When Co4CuAl5 (R-3m, rhombohedral) is calculated with v2-sregTM, the calculated band gap is 0.00 eV.

We ran PBE0 on Ba3Mg2Cu2As4 (P-3m1, trigonal) and found that its calculated band gap is 1.52 eV.

We ran HSE06+D3(BJ) on VSn3Se8 (P-3m1, trigonal) and found that its calculated band gap is 0.00 eV.

We ran HSE06 on ZnSb2O6 (C2) (on the lattice of ZnV2O6) (remark: doubtful: the cells may differ in a second way, such as a distortion that only some of them made, so their differences needn't come from the stated change) and found that its calculated band gap is 1.94 eV. When unstrained ZnSb2O6 (P42/mnm) is measured, the band gap is 3.31 eV (single crystal, 295 K, UV-vis absorption edge).